First-principles data

ZnSbS in Pmn2₁, orthorhombic was studied in GAM, where its volume per atom equals 28.2 Å^3/atom.

Mg₄STe₃ in Cm, monoclinic (+1% biaxial strain in the (001) plane) was studied in rMS-RPBEl, where its volume per atom equals 32.0 Å^3/atom.

CsK₃Ag₂Sb₂ in Pm, monoclinic was studied in GGA-PBEsol, where its volume per atom equals 35.0 Å^3/atom.

Within r²SCAN, Mg₂Zr₃TiO₁₀ in Cm, monoclinic is found to have a volume per atom of 12.9 Å^3/atom.

Within r²SCAN, InGa₂ in I4₁/amd, tetragonal is found to have a volume per atom of 21.1 Å^3/atom.

Within TM, chalcopyrite AgAlS₂ is found to have a volume per atom of 20.9 Å^3/atom. As measured, it has a volume of 20.80 Å³/atom (diffraction).

Within BLYP, Mg₂GeSe₄ in Fd3̄m, cubic (at 4.5 GPa) is found to have a volume per atom of 23.1 Å^3/atom.

Within revTPSS, Cu₃TaS₄ in P4̄3m, cubic is found to have a volume per atom of 18.6 Å^3/atom.

Hg2Zn4S3Se3 in P3m1 was studied in Stillinger-Weber (force field), where its volume per atom equals 23.0 Å^3/atom.

Within r²SCAN, L21 GdCu₂In is found to have a volume per atom of 18.3 Å^3/atom. Experimentally, it has a volume of 18.31 Å³/atom (diffraction).

Within r²SCAN, ScAuS₂ in P3m1, trigonal is found to have a volume per atom of 20.7 Å^3/atom.

Mn₇Pd in Im3̄m, cubic was studied in HSEsol, where its volume per atom equals 16.3 Å^3/atom.